{"formula": "monoclinic CaBrCl (110) surface", "sg": "P2/m", "case": "d_slab = 10.6 Å", "xc": "PBEsol", "surface energy [J/m2]": 0.29}
{"formula": "4H-SiC", "sg": "P6_3mc", "xc": "SevenNet-l3i5 (machine-learned potential)", "volume [Å³/atom]": 10.5, "lab value": "SiC (27-layer polytype, R3m): volume = 10.34 Å³/atom (diffraction)"}
{"formula": "monoclinic ordered W0.25Mo0.75S2", "sg": "Pm", "xc": "SevenNet-l3i5+D3(BJ) (machine-learned potential)", "volume [Å³/atom]": 17.3}
{"formula": "monoclinic CsRbK2Se6", "sg": "Cm", "xc": "r²SCAN", "remark": "doubtful: it includes the strain energy of another functional's geometry", "energy of mixing from RbKSe3 and CsKSe3 in the P1 structure [meV/atom]": -5.858}
{"formula": "silver subfluoride (Ag2F)", "xc": "BLYP", "volume [Å³/atom]": 16.4, "lab value": "volume = 14.56 Å³/atom (diffraction)"}
{"formula": "Ga5P3As2", "sg": "I-4m2", "case": "(100) surface, 5.9 Å film", "xc": "PBE+D4", "electron affinity [eV]": 4.88}
{"formula": "rhombohedral FePd (11-20) surface", "sg": "R-3m", "case": "d_slab = 5.3 Å", "xc": "PBEsol", "surface energy [J/m2]": 2.02}
{"formula": "SnSi2Ge3", "sg": "P3m1", "case": "(11-20) surface, 8.2 Å film, hydrogen-capped", "xc": "PBE", "theoretical band gap [eV]": 1.09}
{"formula": "BiSbSe3", "sg": "Cc", "case": "(010) surface, 11.2 Å film", "xc": "HSE06@PBE", "ionization energy [eV]": 5.30}
{"formula": "trigonal MgCd2O3", "sg": "P-3m1", "case": "neutral Cd vacancy defect, supercell of 24 atoms", "xc": "PBE", "net spin moment of the cell [μB]": 2, "largest spin moment on one atom [μB]": 0.243}
{"formula": "rhombohedral ZnSiTe3", "sg": "R3m", "case": "nanosheet, 2 ML", "xc": "rev-vdW-DF2", "density of states within about 0.2 eV of the Fermi level [states/eV per atom]": 0.426}
{"formula": "AgAl", "sg": "P2/m", "case": "(100) surface, 3.7 Å film", "xc": "PBE+D3", "density of states within about 0.2 eV of the Fermi level [states/eV per atom]": 0.299}
{"formula": "Nb2CAs MAX phase", "xc": "r²SCAN", "density of states within about 0.4 eV of the Fermi level [states/eV per atom]": 0.340}
{"formula": "A-type Y2O3", "sg": "P-3m1", "case": "N on the O site (6-fold site), N doping level: 16.7%", "xc": "r²SCAN", "lattice constant a [Å]": 3.686, "lattice constant c [Å]": 5.846, "mean distance from the doped site to its 6 nearest neighbours [Å]": 2.582, "change in volume per atom [%]": 1.588}
{"formula": "tetragonal LiCuO (110) surface", "sg": "I4/mmm", "case": "d_slab = 12.0 Å", "xc": "PBE", "theoretical band gap [eV]": 1.60}
{"formula": "HfTiO4", "sg": "P2/c", "case": "(001) surface, 5.0 Å film", "xc": "SevenNet-0 (machine-learned potential)", "surface energy [J/m2]": 1.02}
{"formula": "Fe", "sg": "Fm-3m", "case": "(111) surface, 9.8 Å film", "xc": "SCAN", "remark": "doubtful", "work function [eV]": 5.30, "lab value": "Fe (Im-3m): work function = 4.81 eV ((111) face)"}
{"formula": "monoclinic Sn5Si9", "sg": "Cm", "xc": "LDA", "density of states within about 0.4 eV of the Fermi level [states/eV per atom]": 0.075}
{"formula": "LiBe2PbGe", "sg": "P4/nmm", "case": "Si substituting for Ge, 1 in 6", "xc": "WC", "remark": "doubtful: it includes the strain energy of another functional's geometry", "substitution energy [eV]": -0.03}
{"formula": "orthorhombic ordered InP0.5As0.5", "sg": "Pmn2_1", "xc": "GFN1-xTB (tight binding)", "bulk modulus [GPa]": 60}
{"formula": "CuPt-type In0.5Al0.5P (11-20) surface", "case": "d_slab = 10.0 Å", "xc": "PBEsol", "theoretical smallest direct gap [eV]": 1.405, "lab value": "In0.5Al0.5P (zincblende random alloy, F-43m): smallest direct gap = 2.6 eV (film, low-temperature optical absorption)"}
{"formula": "tetragonal LiScO2 (001) surface", "sg": "P4_12_12", "case": "d_slab = 6.6 Å", "xc": "PBEsol", "ionization energy [eV]": 5.03}
{"formula": "cubic LaH3", "sg": "Fm-3m", "xc": "PBE", "remark": "doubtful", "density of states within about 0.2 eV of the Fermi level [states/eV per atom]": 0.023}
{"formula": "rhombohedral ordered Ga0.5Al0.5Sb", "sg": "R3m", "case": "Zn on the Ga site, Zn doping level: 25%", "xc": "SCAN", "theoretical gap between filled and empty levels [eV]": 0.000}
{"formula": "zinc-blende CuCl (110) surface", "case": "d_slab = 9.6 Å", "xc": "PBE", "remark": "doubtful: the cells may differ in a second way, such as a distortion that only some of them made, so their differences needn't come from the stated change", "electron affinity [eV]": 4.09}
{"formula": "monoclinic MgCd3S2Se2 (010) surface", "sg": "Cm", "case": "d_slab = 8.4 Å", "xc": "PBEsol", "ionization energy [eV]": 6.03}
{"formula": "C40 NbSi2 (0001) surface", "sg": "P6_222", "case": "d_slab = 8.8 Å", "xc": "revPBE", "work function [eV]": 3.85, "lab value": "NbSi2 (P6222): work function = 4.2 eV"}
{"formula": "PdBr2", "sg": "R-3m", "case": "sheet, 2 layers", "xc": "rev-vdW-DF2", "mean distance to the nearest neighbour [Å]": 2.640, "height between the outermost atoms [Å]": 8.604, "mean spacing of the layers [Å]": 5.660}
{"formula": "W2GeSi3", "sg": "Amm2", "case": "(010) surface, 4.6 Å film", "xc": "PBEsol", "surface energy [J/m2]": 2.30}
{"formula": "tetragonal CoPt3Ni2", "sg": "P4/mmm", "xc": "PET-OMat-S (machine-learned potential)", "bulk modulus [GPa]": 195}
{"formula": "monoclinic ordered HfS1.25Se0.75", "sg": "Cm", "xc": "r²SCAN+D3(BJ)", "volume [Å³/atom]": 23.4}
{"formula": "L10 NiFe (110) surface", "case": "d_slab = 8.9 Å", "xc": "vdW-DF2", "work function [eV]": 4.31}